orthorhombic Rh₂₁PdPt₂ in #71; SevenNet-l3i5 (machine-learned potential); lowest optical phonon at the zone centre (negative if imaginary) 72.08 cm⁻¹
orthorhombic TiCrSb in #62; r2SCAN meta-GGA (remark: doubtful); formation energy -0.27 eV/atom
trigonal ordered CaAuAs₀.₅Sb₀.₅ in #156, +2% (0001) biaxial strain; r2SCAN meta-GGA; lattice constant a 4.626 Å; lattice constant c 7.946 Å; density 7.562 g/cm³; mean distance to the nearest neighbour 2.863 Å; shortest distance from Sb to its first shell of neighbours 2.690 Å; longest distance from Sb to its first shell of neighbours 2.690 Å
proustite silver thioarsenite; GGA-PBEsol; computed smallest direct gap 1.365 eV; vs experiment: smallest direct gap 2.17 eV (optical absorption)
hexagonal ditantalum nitride in #162, +1.5% (0001) biaxial strain; DFT-LDA; density of states within about 0.2 eV of the Fermi level 0.354 states/eV per atom; energy relative to the unstrained cell 8.589 meV/atom; mean in-plane stress, positive in tension 7.315 GPa
Nb5CrN6 in C2/m; HSE06 hybrid DFT (remark: not the ground state); computed band gap 0.00 eV
monoclinic LaAlTiO₅ in #15; HSE06 hybrid DFT; computed smallest direct gap 5.409 eV; hole mass (harmonic mean over directions) 3.272 m_e
monoclinic Pb₃Te₄ in #12; DFT-LDA (remark: doubtful: it includes the strain energy of another functional's geometry); formation energy -0.23 eV/atom
triclinic C₄N₅S₃ in #2, P = 4 GPa; r2SCAN+D3(BJ)-ATM; computed band gap 0.00 eV
monoclinic Co₆PtNi in #12; r2SCAN meta-GGA (remark: doubtful: it includes the strain energy of another functional's geometry); formation energy -0.04 eV/atom
Ti2Co in Fd-3m; TM; density of states within about 0.4 eV of the Fermi level 1.207 states/eV per atom
Ru in Fm-3m; AM05; bulk modulus 347 GPa; vs experiment: Ru (P63/mmc): bulk modulus 320.8 GPa (298 K, isothermal)
Sb4N6O in Pnnm; HSE06 hybrid DFT (remark: doubtful); hole mass (harmonic mean over directions) 4.295 m_e
tetragonal FePt₆Ni in #123, +1% (001) biaxial strain; EAM (force field); energy relative to the unstrained cell 2.140 meV/atom; mean in-plane stress, positive in tension 2.420 GPa
orthorhombic vanadium pentoxide (V₂O₅) in #51; r2SCAN meta-GGA; volume 11.3 Å³/atom; vs experiment: V2O5 (Pmmn): volume 12.80 Å³/atom (292 K, diffraction)
monoclinic ordered Cs₀.₅Rb₁.₅ZnSn in #6; PET-OMAD-S (machine-learned potential); lowest optical phonon at the zone centre (negative if imaginary) 34.89 cm⁻¹